PBE run on reidite (zirconium silicate) (space group I41/a), (001) surface plane, 5.3 Å thick film finished: ionisation energy = 7.33 eV
PBE+D3(BJ) run on ZrSeTe (space group P-6m2) finished: lattice parameter a = 3.754 Å, c = 13.08 Å
PBE run on WPb2 (space group P6222), (0001) surface, 10.1 Å film finished: near-Fermi-level density of states (DOS, window half-width ≈ 0.2 eV) = 0.774 states/eV per atom
rVV10 run on ordered ThSe1.5S1.5 (space group Pm) finished: bulk modulus = 34 GPa
LDA run on (11-20)-oriented ordered In0.5Al0.5N surface (space group R3m), 10.0 Å thick film finished: ionisation energy = 5.51 eV
PBE+D3(BJ) run on PtSnS2Se2 (space group P3m1), Bi substituting for Pt (site 2 of 2), Bi doping level: 16.7% (remark: doubtful) finished: net magnetic moment of the simulation cell (spin only) = 0.136 Bohr magnetons, maximum atom-resolved spin moment = 0.014 Bohr magnetons
PBEsol run on NbWTe4, neutral missing Nb atom in a sheet, 36 atoms/cell finished: near-Fermi-level density of states (DOS, window half-width ≈ 0.4 eV) = 0.540 states/eV per atom
LDA run on (110)-oriented MoTi surface (space group C2/m), 9.8 Å thick film finished: average nearest-neighbour interatomic distance = 2.540 Å, z_max − z_min of the slab's atomic positions = 8.434 Å, shortest interatomic distance = 2.450 Å
r²SCAN+rVV10 run on boron nitride (space group P-6m2), sheet, 4-layer stack finished: theoretical smallest valence-to-conduction band gap at the same k-point = 5.065 eV; vs measured: BN (hexagonal (layered), P63/mmc): smallest direct gap 6.42 eV (film, 300 K, photocurrent excitation spectroscopy)
PBEsol run on (110)-oriented AlGaAu surface (space group P4mm), 12.9 Å thick film finished: near-Fermi-level density of states (DOS, window half-width ≈ 0.2 eV) = 0.325 states/eV per atom
PBEsol run on KNa4Cl5 (space group Immm), neutral H interstitial, 30-atom cell finished: net magnetic moment of the simulation cell (spin only) = 1 Bohr magnetons
PBEsol run on Ru2WZr3Si3 (space group Amm2) finished: ΔHf = -0.88 eV per atom
PBE+D3(BJ) run on NbScS4 (space group P2/m), sheet, 2-layer stack finished: WF = 6.09 eV
PBEsol run on (010)-oriented monoclinic sodium hydroxide surface (space group P21/m), 5.1 Å thick film finished: surface energy per unit area = 0.50 J m⁻²
r2SCAN run on TaMoSe4 (space group P-6m2), neutral Se-on-Mo antisite, 24-atom cell finished: near-Fermi-level density of states (DOS, window half-width ≈ 0.4 eV) = 0.484 states/eV per atom
PBEsol run on (11-20)-oriented Cd3SSe2 surface (space group P-3m1), 3.9 Å thick film finished: surface energy per unit area = 0.42 J m⁻²
PBE run on FeCu2GeS4 (space group I-42m), Nb substituting for Ge, 1-in-4 replacement (remark: not the ground state) finished: lattice parameter a = 5.335 Å, c = 10.61 Å, mean dopant–neighbour distance over the 4 closest atoms = 2.346 Å, relative change in mean atomic volume = 0.465 %
optB88-vdW run on HfZr2Ti3N6 (space group P1), neutral N vacancy (next to 1 Hf, 3 Ti and 2 Zr), 36-atom cell finished: near-Fermi-level density of states (DOS, window half-width ≈ 0.4 eV) = 0.405 states/eV per atom
BLYP run on MgCdSSe (space group P3m1) (remark: doubtful: it includes the strain energy of another functional's geometry) finished: ΔHf = -1.09 eV per atom
r2SCAN run on Sn4Sr3BaO12 (space group P-42m) (remark: doubtful: it includes the strain energy of another functional's geometry) finished: enthalpy of mixing ΔH_mix from the I4/mcm end members SrSnO3 and BaSnO3 = 8.261 meV atom⁻¹
optB88-vdW run on (100)-oriented ordered W0.5Mo0.5Si2 surface (space group C2/m), 3.9 Å thick film finished: WF = 4.57 eV
LDA run on (110)-oriented anatase-type zirconia surface, 5.6 Å thick film finished: ionisation energy = 6.93 eV
PBE run on Ti2Al3Si (space group Pm) (remark: doubtful: it includes the strain energy of another functional's geometry) finished: enthalpy of mixing ΔH_mix from the Cmcm end members TiSi2 and TiAl2 = 20.78 meV atom⁻¹
PBE run on (100)-oriented BiYbSb surface (space group Amm2), 11.4 Å thick film (remark: doubtful) finished: near-Fermi-level density of states (DOS, window half-width ≈ 0.2 eV) = 1.187 states/eV per atom